{"compound": "cubic calcium titanate", "experiment": "CaTiO3 (perovskite, Pnma): bulk modulus 177 GPa (isotropic aggregate)", "method": "rigid-ion Morse (force field)", "bulk modulus [GPa]": 178}
{"compound": "rhombohedral Li₈GeO₆", "space_group": "#148", "method": "SevenNet-l3i5 (machine-learned potential)", "bulk modulus [GPa]": 95}
{"compound": "hexagonal gallium nitride (GaN)", "space_group": "#187", "experiment": "GaN (wurtzite, P63mc): bulk modulus 204 GPa", "method": "rVV10", "bulk modulus [GPa]": 84}
{"compound": "monoclinic Sc₂GeSiO₇", "space_group": "#8", "method": "MACE-MPA-0 (machine-learned potential)", "bulk modulus [GPa]": 148}
{"compound": "trigonal tin nitride (Sn₃N₄)", "space_group": "#159", "experiment": "Sn3N4 (Fd-3m): bulk modulus 158 GPa (powder, high-pressure X-ray diffraction in argon)", "method": "r2SCAN", "bulk modulus [GPa]": 126}
{"compound": "hexagonal InGaSe₃", "space_group": "#194", "method": "SevenNet-0 (machine-learned potential)", "bulk modulus [GPa]": 54}
{"compound": "rhombohedral InGa₅Sb₆", "space_group": "#146", "method": "SevenNet-0 (machine-learned potential)", "bulk modulus [GPa]": 39}
{"compound": "rhombohedral ordered AlSe₀.₅S₀.₅", "space_group": "#160", "method": "PBE+D3(BJ)", "bulk modulus [GPa]": 32}
{"compound": "cubic Zn₂Ge", "space_group": "#225", "method": "r2SCAN", "bulk modulus [GPa]": 74}
{"compound": "tetragonal ordered Sc₀.₅Al₀.₅N", "space_group": "#123", "system": "lattice fixed to that of ScGaN₂", "method": "PBE", "bulk modulus [GPa]": 164}
{"compound": "PbCdSSe", "space_group": "R3m", "method": "PBEsol", "bulk modulus [GPa]": 67}
{"compound": "hexagonal HfSiC₂", "space_group": "#186", "method": "SevenNet-0 (machine-learned potential)", "bulk modulus [GPa]": 191}
{"compound": "V", "space_group": "Im-3m", "experiment": "bulk modulus 161.9 GPa (298 K)", "method": "PBEsol", "bulk modulus [GPa]": 198}
{"compound": "hexagonal Y₂InGaO₆", "space_group": "#187", "method": "MACE-MPA-0 (machine-learned potential)", "bulk modulus [GPa]": 155}
{"compound": "monoclinic ordered Ge₁.₅Sn₁.₅N₄", "space_group": "#9", "method": "SevenNet-0 (machine-learned potential)", "bulk modulus [GPa]": 121}
{"compound": "tetragonal La₂Pd₂Bi", "space_group": "#127", "method": "PET-MAD-S 1.6 (machine-learned potential)", "bulk modulus [GPa]": 63}